Computed values

r²SCAN+rVV10 run on orthorhombic cesium beryllium hydride CsBeH3 in #59 finished: calculated smallest direct gap = 3.50 eV
DFT-HSE06 run on monoclinic MgNa2SiS4 in #5 finished: calculated smallest direct gap = 4.62 eV
DFT-r2SCAN run on chalcopyrite CuBSe2 in #122 finished: calculated smallest direct gap = 1.71 eV
DFT-HSE06 run on orthorhombic antiperovskite Ca3PN finished: calculated smallest direct gap = 2.07 eV
DFT-HSE06 run on orthorhombic sodium gold selenide NaAuSe in #67 finished: calculated smallest direct gap = 3.13 eV
DFT-HSE06 run on monoclinic Hg2BOF3 in #11 finished: calculated smallest direct gap = 3.94 eV
DFT-HSE06 run on AlMoO4 in C2/m finished: calculated smallest direct gap = 2.25 eV
DFT-HSE06 run on orthorhombic BiTeCl in #62 finished: calculated smallest direct gap = 1.93 eV [experiment: BiTeCl (polar hexagonal layered, P63mc): band gap 0.7 eV (optical spectroscopy)]